{"formula": "ordered In0.5Ga1.5O3", "sg": "R3", "case": "+2.4% axial strain in the [0001] direction", "xc": "GGA-PBE", "average volume per atom [A^3/atom]": 10.9}
{"formula": "Ag3In3Li2", "sg": "Cm", "case": "under biaxial strain of +3% in the (001) plane", "xc": "GGA-PBE", "average volume per atom [A^3/atom]": 20.0}
{"formula": "HfN3Ti2", "sg": "C2/m", "xc": "GGA-PBE", "average volume per atom [A^3/atom]": 10.3}
{"formula": "AsPRb4Zn", "sg": "R3m", "xc": "MACE-MPA-0 (machine-learned potential)", "average volume per atom [A^3/atom]": 40.5}
{"formula": "alpha-GaAsO4", "sg": "P3121", "case": "+1.5% biaxial strain in the (11-20) plane", "xc": "MACE-MPA-0 (machine-learned potential)", "average volume per atom [A^3/atom]": 15.5, "observed": "unstrained GaAsO4 (P3121): volume 13.61 Å³/atom (173 K, diffraction)"}
{"formula": "ZnMn2Se4", "sg": "Fd-3m", "xc": "GGA-PBE", "average volume per atom [A^3/atom]": 21.8}
{"formula": "alpha-Sn", "sg": "Fd-3m", "xc": "SCAN", "average volume per atom [A^3/atom]": 35.0, "observed": "volume 34.19 Å³/atom (diffraction)"}
{"formula": "Mg2Zn3O5", "sg": "I-4m2", "xc": "vdW-DF-cx", "average volume per atom [A^3/atom]": 12.1}
{"formula": "Bi2Se2Te", "sg": "I-4m2", "xc": "RPBE", "average volume per atom [A^3/atom]": 38.4, "observed": "Bi2Se2Te (R-3m): volume 29.43 Å³/atom (diffraction)"}
{"formula": "tetradymite-type Bi2SeTe2", "sg": "R-3m", "xc": "GFN1-xTB (tight binding)", "average volume per atom [A^3/atom]": 28.5}
{"formula": "Al2Bi3In2P", "sg": "Pmm2", "xc": "GGA-PBEsol", "average volume per atom [A^3/atom]": 31.3}
{"formula": "ordered Sn0.5Ge0.4Si0.1", "sg": "R3m", "xc": "GGA-PBEsol", "average volume per atom [A^3/atom]": 28.3}
{"formula": "C2SiW", "sg": "Pmn2_1", "xc": "GGA-PBEsol", "average volume per atom [A^3/atom]": 11.5}
{"formula": "GeN8Si4Zr", "sg": "Pm", "case": "under biaxial strain of -1.2% in the (001) plane", "xc": "MACE-MPA-0 (machine-learned potential)", "average volume per atom [A^3/atom]": 11.8}
{"formula": "IrNi3Si8", "sg": "R-3m", "case": "under biaxial strain of +2.4% in the (0001) plane", "xc": "PET-MAD-S 1.6 (machine-learned potential)", "average volume per atom [A^3/atom]": 13.9}
{"formula": "CuGaIn4S8", "sg": "F-43m", "case": "under biaxial strain of +2% in the (111) plane", "xc": "LDA", "average volume per atom [A^3/atom]": 21.0}
{"formula": "HgPbO3", "sg": "R32", "xc": "PBE+D3", "average volume per atom [A^3/atom]": 15.2}
{"formula": "NbNi6V", "sg": "C2/m", "case": "-2% axial strain in the [001] direction", "xc": "GGA-PBEsol", "average volume per atom [A^3/atom]": 11.3}
{"formula": "Cl3CuNa2", "sg": "P-3m1", "xc": "GGA-PBEsol", "average volume per atom [A^3/atom]": 19.5}
{"formula": "B2 AgSc", "xc": "GGA-PBEsol", "average volume per atom [A^3/atom]": 19.4, "observed": "volume 19.86 Å³/atom (diffraction)"}
{"formula": "Br6KRbSe", "sg": "P4/nmm", "xc": "GGA-PBE", "average volume per atom [A^3/atom]": 34.7}
{"formula": "ordered Cd0.8Hg0.2Se", "sg": "I-4m2", "case": "under biaxial strain of +1% in the (100) plane", "xc": "r²SCAN", "average volume per atom [A^3/atom]": 29.4}
{"formula": "Sr3HfTiO7", "sg": "I4mm", "case": "+0.75% uniaxial strain along [001]", "xc": "MACE-MPA-0 (machine-learned potential)", "average volume per atom [A^3/atom]": 14.2}
{"formula": "IrO6Sr2V", "sg": "C2/m", "xc": "PBE+U", "average volume per atom [A^3/atom]": 12.2}
{"formula": "BiInO3", "sg": "R-3", "xc": "GGA-PBEsol", "average volume per atom [A^3/atom]": 14.4, "observed": "BiInO3 (Pna21): volume 13.99 Å³/atom (diffraction)"}
{"formula": "As2GaIn3Sb2", "sg": "P3m1", "xc": "GGA-PBE", "average volume per atom [A^3/atom]": 32.1}
{"formula": "Bi2CaPb", "sg": "P4/mmm", "case": "-0.5% axial strain in the [100] direction", "xc": "SevenNet-l3i5 (machine-learned potential)", "average volume per atom [A^3/atom]": 31.3}
{"formula": "CoIr2Si6", "sg": "P-3m1", "xc": "GGA-PBE", "average volume per atom [A^3/atom]": 14.8}
{"formula": "Mg3ZnO4", "sg": "P4/mmm", "xc": "GGA-PBE", "average volume per atom [A^3/atom]": 9.7}
{"formula": "Fe4CoPt3", "sg": "I4/mmm", "case": "-1.2% biaxial strain in the (001) plane", "xc": "GGA-PBE", "average volume per atom [A^3/atom]": 13.2}
{"formula": "Na2NbO6Ta", "sg": "R-3", "xc": "PET-MAD-S 1.6 (machine-learned potential)", "average volume per atom [A^3/atom]": 11.8}
{"formula": "dolomite-type B2CaO6Sn", "case": "at 3 GPa", "xc": "optB88-vdW", "average volume per atom [A^3/atom]": 11.0, "observed": "B2CaO6Sn (R-3) at ambient pressure: volume 10.96 Å³/atom (diffraction)"}